Calculated properties

When D019 Ni₃Sn (under 4 GPa) is calculated with r2SCAN, the mean atomic volume is 12.3 Å³ per atom. Measurements on Ni3Sn (P63/mmc) at ambient pressure find a volume of 12.89 Å³/atom (diffraction).

When Pd₆CoSi₇ (space group P4/mmm, No. 123) is calculated with r2SCAN, the density of states within about 0.4 eV of the Fermi energy is 0.388 states/eV per atom.

We ran LAK on RuPd₃Co₂Si₃ (space group Amm2, No. 38) (remark: doubtful: it includes the strain energy of another functional's geometry) and found that its E_f is -0.37 eV per atom.

We ran HSE06 on YLiO₂ (space group P6₃/mmc, No. 194) and found that its mean atomic volume is 14.9 Å³ per atom. When YLiO2 (P21/c) is measured, the volume is 12.87 Å³/atom (diffraction).

We ran r2SCAN on ZrHfCu (space group P4/nmm, No. 129) and found that its a-axis lattice constant is 3.181 Å, its unit cell dimension c is 11.19 Å, its density is 9.776 g/cm3, its nearest-neighbor distance averaged over all atoms is 2.827 Å and its minimum Cu–neighbor distance d_min is 2.798 Å.

When chalcopyrite CdSnAs₂ (-1.5% isotropic strain within the (001) plane) is calculated with sX-LDA, the mean atomic volume is 27.0 Å³ per atom.

When LiNbO₂ (space group P6₃/mmc, No. 194) (-2.4% axial strain in the [112̄0] direction) is calculated with PBEsol, the direction-averaged hole mass mh (harmonic mean) is 0.674 m_e, the E_strain is 7.556 meV atom⁻¹ and the tension-positive uniaxial stress is -10.52 GPa.

When Ba₂PbMnO₆ (space group P3̄m1, No. 164) (uud state) is calculated with HSE06, the calculated E_gap is 3.12 eV.

When InScN2 (space group P-6m2) is calculated with RPA@r2SCAN, the energy relative to the P3̄m1 ordering with 50% unlike pairs is 24.00 meV atom⁻¹.

When MnTa₂Se₄ (space group C2/m, No. 12) is calculated with r2SCAN, the density of states within about 0.2 eV of the Fermi energy is 0.341 states/eV per atom, the spin polarisation in the vicinity of the Fermi level is 4.09 % and the maximum local spin moment is 4.199 Bohr magnetons.

We ran PET-OMat-S (machine-learned potential) on Zr₃Cr₂Cu (space group Cmmm, No. 65) and found that its E_f is 0.10 eV per atom.

We ran r2SCAN on Pb₂HgSSe₂ (space group Cmc2₁, No. 36) and found that its mean atomic volume is 28.7 Å³ per atom.